Simulation summary

Formula, Space group, System, experimental value, Functional, Remark, Result
4H-Cu (10-10) surface, #194, 6.7 Å thick layer, Cu (Fm-3m): mean surface energy 1.65 J/m² (solid-vapour), EAM (force field), -, surface energy 1.6 J/m2
monoclinic Ge3Si3N8, #6, "Ga(Si) center (site 2 of 3), substitution level 1/6", -, DFT-PBEsol, -, substitution energy 3.4 eV
tetragonal titanium chromium nitride Ti3CrN4, #123, "C(N) center (next to 6 Ti), substitution level 1/16", -, DFT-r2SCAN, -, lattice constant a 2.992 Å; lattice constant c 8.438 Å; mean distance from the doped site to its 6 nearest neighbours 2.093 Å; change in volume per atom 0.399 %
ZnAlInSe4, I-4, "Cl substituting for Se, 1 in 20", -, DFT-r2SCAN, -, net spin moment of the cell 1 μB; largest spin moment on one atom 0.200 μB
hexagonal intermetallic LiMg7 (11-20) surface, #187, 4.8 Å thick layer, -, DFT-PBEsol, -, mean distance to the nearest neighbour 3.061 Å; distance between the film's outermost nuclei 3.114 Å; shortest distance between two atoms 2.988 Å
monoclinic cadmium tin oxide CdSnO3, #12, "V(Sn) (q = 0) center, relative to the pure elements, supercell of 30 atoms", -, WC, doubtful: it includes the strain energy of another functional's geometry, formation energy 10.2 eV
monoclinic vanadium niobium oxide VNbO4, #14, "v(O) (q = 0) center (next to 2 Nb and 1 V), relative to the pure elements, supercell of 36 atoms", -, DFT-PBEsol, -, formation energy 5.7 eV
monoclinic intermetallic Co10Ag3Pd, #6, -, -, DFT (LDA), doubtful: it includes the strain energy of another functional's geometry, energy of mixing from Co5Pd2 and Co5Ag2 in the R-3m structure 2.514 meV/atom
monoclinic PdTeSe (010) surface, #14, 12.8 Å thick layer, -, DFT-PBE, -, work function 4.8 eV
Zn2Cd2S3Se, Cm, -, -, PET-OMAD-S (machine-learned potential), -, bulk modulus 63 GPa
orthorhombic Al2SeS, #31, -, -, HSE06@PBE, -, calculated band gap 2.5 eV
Cu3Au-type PtCu3 (111) surface, -, 10.6 Å thick layer, -, WC, -, density of states within about 0.2 eV of the Fermi level 0.398 states/eV per atom
orthorhombic titanium vanadium oxide TiVO4 (010) surface, #65, 13.0 Å thick layer, -, RPBE, -, work function 5.2 eV
rhombohedral potassium mercury phosphide K4HgP2, #166, -, volume 35.78 Å³/atom (diffraction), DFT-PBEsol, -, volume 35 Å³/atom
tetragonal titanium niobium carbide TiNbC2, #123, -, -, revPBE, -, calculated band gap 0.0 eV
Ga4P2AsSb, Cm, "(010) surface, 10.0 Å film", -, HSE06@PBE, -, calculated smallest direct gap 1.600 eV